Simulation summary

A sheet of Sn₃PbO₄ was studied in SevenNet-l3i5 (machine-learned potential) (remark: doubtful: it relaxed to a cell whose proportions differ from the given one's by over 8%), where its formation energy from the elements equals -1.24 eV/atom.

Within LDA, lead iron tantalate (No. 123) (+1.6% (001) biaxial strain) (remark: not the ground state) is found to have an electronic density of states near the Fermi level (within about 0.2 eV) of 0.328 states/eV per atom, a spin polarisation near the Fermi level of -53.71 % and a maximum site-projected spin moment of 2.916 Bohr magnetons. In experiments on unstrained Pb2FeTaO6 (alloy, R3m), the ordered moment is 3.08 μB (for Fe, 10 K, neutron powder diffraction).

antimony trioxide (No. 164) was studied in PBE+D3(BJ)-ATM, where its lowest optical phonon frequency at Γ (imaginary shown as negative) equals -150.2 cm⁻¹.

SnCdCu₂O₄ (No. 12) (-0.75% (001) biaxial strain) was studied in PBEsol, where its average volume per atom equals 13.8 Å³/atom.